RbCs (space group P2$_1$/m, monoclinic), (0 1 0) slab, 21.0 Å slab
functional: DFT-PBE
remark: doubtful: it includes the strain energy of another functional's geometry
surface energy: 0.07 J/m^2

SnGe$_3$ (space group R3m, rhombohedral), (11$\bar{2}$0) slab, d$_{slab}$ = 4.2 Å, hydrogen termination
functional: revPBE+D3(BJ)
E$_{vac}$ − E$_{CBM}$: 3.28 eV

molybdenum phosphide (space group P3m1, trigonal), substitutional tellurium on the phosphorus site ($\mathrm{Te_{P}}$), 1 in every 18 substituted
functional: DFT (r2SCAN)
density of electronic states g(E) within roughly 0.4 eV on either side of the Fermi level: 0.369 states/eV per atom

Zn$_2$Mg$_3$O$_5$ (space group Immm, orthorhombic), (0 1 0) slab, 4.3 Å slab
functional: DFT (r2SCAN)
ionization potential (IP): 5.31 eV

In$_4$TeSe$_2$S, 2D sheet
functional: LAK
remark: doubtful
ionization potential (IP): 6.19 eV

PbCaTe$_2$ (space group R$\bar{3}$m, rhombohedral)
functional: PET-OMat-S (machine-learned potential)
volume: 34.4 Å^3/atom

CoRuSi$_2$, thin film exposing the (001) face, t ≈ 9 Å, outermost Ru atoms replaced with Pt
functional: DFT-PBEsol
density of electronic states g(E) within roughly 0.2 eV on either side of the Fermi level: 0.656 states/eV per atom

diamond (carbon), boron on a lattice site ($\mathrm{B_{C}}$), 1 in every 32 substituted
functional: DFT-PBE
remark: doubtful
cell spin magnetic moment: 0.260 μ_B
largest atomic spin magnetic moment: 0.009 μ_B

zinc-blende cadmium telluride, (1 1 0) slab, 9.1 Å slab
functional: revPBE+D3
remark: doubtful: it includes the strain energy of another functional's geometry
surface energy: 0.40 J/m^2

SnSi$_3$ (space group P3m1, trigonal)
functional: SCAN
calculated smallest valence-to-conduction band gap at the same k-point: 0.330 eV

Al2S3 (space group R-3c), (10-10) surface, 3.5 Å film
functional: PW91
remark: doubtful: it includes the strain energy of another functional's geometry
surface energy: 0.09 J/m^2

cubic lithium bismuthide, substitutional antimony on the bismuth site ($\mathrm{Sb_{Bi}}$), 1 in every 8 substituted
functional: HSE06@PBE
calculated largest gap near E$_F$: 0.816 eV
calculated gap between the highest occupied and lowest unoccupied levels: 0.816 eV
measured: undoped Li3Bi (Fm-3m): band gap 0.7 eV (thermal gap)

ScCdInO4 (space group R3m), (11-20) surface, 6.8 Å film
functional: PBE0
calculated smallest valence-to-conduction band gap at the same k-point: 3.936 eV

germanium diselenide (space group I$\bar{4}$2d, tetragonal), (1 1 0) slab, 10.7 Å slab
functional: DFT (LDA)
ionization potential (IP): 6.09 eV

epsilon-indium monoselenide, 2D sheet, 3-layer stack
functional: DFT (LDA)
E$_{vac}$ − E$_{CBM}$: 5.04 eV
measured: InSe (layered, R3m): electron affinity 4.45 eV (few layers)

hexagonal tungsten disilicide (space group P6$_2$22, hexagonal), (0001) slab, 8.9 Å slab
functional: DFT-PBE
surface energy: 1.93 J/m^2

beta-AlPt, (1 1 0) slab, 10.9 Å slab
functional: DFT-PBE
density of electronic states g(E) within roughly 0.2 eV on either side of the Fermi level: 0.405 states/eV per atom

Cu$_2$Zn$_3$Ca (space group Cmmm, orthorhombic)
functional: MACE-MPA-0 (machine-learned potential)
bulk modulus B$_0$: 65 GPa

hexagonal Na3P (space group P63/mmc), (0001) surface, 8.8 Å film
functional: DFT-PBE
surface energy: 0.32 J/m^2

Ga2AlN3 (space group Imm2)
functional: HSE06@PBE
calculated smallest valence-to-conduction band gap at the same k-point: 3.543 eV
measured: Ga2AlN3 (alloy, P63mc): band gap 4.09 eV (film, photoluminescence peak)

hafnium titanate (space group C2/m, monoclinic)
functional: DFT (r2SCAN)
calculated bandgap energy: 3.66 eV
measured: HfTiO4 (orthorhombic, Pbcn): optical gap 3.42 eV (film, annealed, indirect allowed transition, XPS Hf:Ti 0.38:0.62, optical absorption)

Zn$_4$CdSSe$_4$ (space group Cm, monoclinic), substitutional gallium on the zinc site ($\mathrm{Ga_{Zn}}$) (site 1 of 4), 1 in every 12 substituted
functional: DFT (LDA)
remark: doubtful: it includes the strain energy of another functional's geometry
energy of substitution: 0.97 eV

TiCuAl4 (space group I4/mmm)
functional: PET-OMAD-S (machine-learned potential)
bulk modulus B$_0$: 81 GPa

InAlN2 (space group P3m1), C substituting for N (next to 3 Al and 1 In), 1 in 18
functional: DFT-PBEsol
energy of substitution: 3.97 eV